Simulation summary

When MgBeSbH (P3m1) is calculated with HSE12 (remark: without LO-TO splitting), the highest optical phonon frequency at Γ is 1671 1/cm.
When CaSb₂SnO₆ (R3) is calculated with PBEsol, the εs is 10.4.
When Lu3GeSe2 (Immm) is calculated with r2SCAN, the K0 is 81 GPa.
We ran PBEsol on AgCu (I41/amd) and found that its V/N is 14.1 Å³/atom.
We ran r2SCAN on ScPdGa (Cmcm) and found that its formation energy from the elements is -0.85 eV atom⁻¹.
When solid hydrogen peroxide (HO) (+0.8% biaxial strain in the (110) plane) is calculated with HSE06+D3, the calculated band-gap energy is 7.29 eV.
When CsLaS₂ (R3̄m) is calculated with r2SCAN, the lattice constant a is 4.334 Å, the c is 24.25 Å, the calculated density is 4.242 g/cc and the mean distance to the closest neighbouring atom is 3.083 Å. As measured, it has a = 4.303, c = 24.088 Å.
We ran B3PW91 on CdInAsS (R3m) (+1.5% uniaxial strain along [0001], other dimensions held) and found that its calculated smallest valence-to-conduction band gap at the same k-point is 0.965 eV.
When Ca₂PdAuP₂ (Amm2) is calculated with r²SCAN-L (remark: doubtful), the D(E) averaged from about 0.4 eV below to about 0.4 eV above EF is 0.292 states/eV per atom.
When HfZr₂O₆ (Cm) is calculated with r2SCAN, the formation energy from the elements is -3.65 eV atom⁻¹.
When Ti2SnS2Se4 (P3m1) is calculated with HSE06+D3(BJ), the formation energy from the elements is -1.05 eV atom⁻¹.
We ran r2SCAN on ZnLaScCd (I4̄m2) (on the lattice of MgLaScCd) (remark: without LO-TO splitting) and found that its highest optical phonon frequency at Γ is 132 1/cm.
We ran r²SCAN0 on Bi₃SbS₄Te₂ (Cm) and found that its calculated band-gap energy is 1.57 eV.
We ran EAM (force field) on Pt₄Cu (I4/mmm) (remark: without LO-TO splitting) and found that its highest optical phonon frequency at Γ is 216 1/cm.
We ran BLYP on ZrAgAl (P6̄m2) (-1.5% uniaxial strain along [0001]) and found that its D(E) averaged from about 0.2 eV below to about 0.2 eV above EF is 0.736 states/eV per atom, its average vF is 3.360 10⁵ m/s, its strain energy per atom is 0.829 meV per atom and its stress along the uniaxial loading direction (positive for tension) is -1.123 GPa.
When RuNiAgAl₂ (I4mm) (+2.25% biaxial strain in the (001) plane) is calculated with HSE06, the calculated band-gap energy is 0.00 eV.